According to r²SCAN+rVV10, BaRu2Sb2 (I4/mmm) has a bulk modulus B of 67 GPa. According to r2SCAN, Pu2Pd2In (P4/mbm) has a bulk modulus B of 84 GPa. At the r2SCAN level, Ba2SrYO4 (P2/m) shows a bulk modulus B of 98 GPa. At the r2SCAN level, TaW7 (R-3m) shows a bulk modulus B of 307 GPa. At the r2SCAN level, Ba2LaAg2TaO8 (P4/mmm) shows a bulk modulus B of 122 GPa. At the r2SCAN level, HfFe6Ga6 (Immm) shows a bulk modulus B of 139 GPa. According to r2SCAN, thiospinel ZnCr2S4 has a bulk modulus B of 96 GPa. Experiment gives ZnCr2S4 (Fd-3m) a bulk modulus of 96 GPa (300 K, synchrotron powder XRD in a diamond anvil cell with helium). According to r2SCAN, MgAl2 (Fd-3m) has a bulk modulus B of 69 GPa. At the r²SCAN+rVV10 level, NdTe3 (Cmcm) shows a bulk modulus B of 45 GPa. At the r2SCAN level, BaTeO4 (I4_1/a) shows a bulk modulus B of 63 GPa. According to r2SCAN, FeRh5Pd2 (I4/mmm) has a bulk modulus B of 233 GPa. At the r2SCAN level, YB6 (Pm-3m) shows a bulk modulus B of 180 GPa. Experimentally, it has a bulk modulus of 165.9 GPa (cubic CaB6-type, 300 K, synchrotron X-ray diffraction in diamond anvil cell). According to r2SCAN, Ti2WZn (P4/mmm) has a bulk modulus B of 147 GPa. At the r2SCAN level, La6Sn3O2 (I4/mmm) shows a bulk modulus B of 62 GPa. At the r2SCAN level, Y6AlS4 (Cmcm) shows a bulk modulus B of 83 GPa. At the r²SCAN+rVV10 level, Cs2AgP (Cmcm) shows a bulk modulus B of 22 GPa. According to r2SCAN, AgCoS2 (P6_3/mmc) has a bulk modulus B of 100 GPa. According to r2SCAN, Ag12ZnSn3 (P4/mmm) has a bulk modulus B of 91 GPa. According to r2SCAN, Ca2YMgSe4 (P2/m) has a bulk modulus B of 62 GPa. At the r2SCAN level, Ba6PdAgAu2 (R3) shows a bulk modulus B of 19 GPa. According to r2SCAN, MAB phase Mn2AlB2 has a bulk modulus B of 137 GPa. According to r2SCAN, Ba2Cu2US5 (C2/m) has a bulk modulus B of 56 GPa. At the r2SCAN level, ordered Sr0.25Ca0.75S (Cmmm) shows a bulk modulus B of 59 GPa. According to r²SCAN+rVV10, Er(NO3)3 (P21/c) has a bulk modulus B of 29 GPa.